DFT results

wurtzite AlAs [P63mc] (at 3 GPa) was studied in PET-OMat-S+D3(BJ) (machine-learned potential), where its atomic volume equals 21.9 Å3/atom. As measured, AlAs (F-43m) at ambient pressure has a volume of 22.67 Å³/atom (diffraction).
MgSnO3 [R3c] was studied in rSCAN, where its atomic volume equals 11.0 Å3/atom.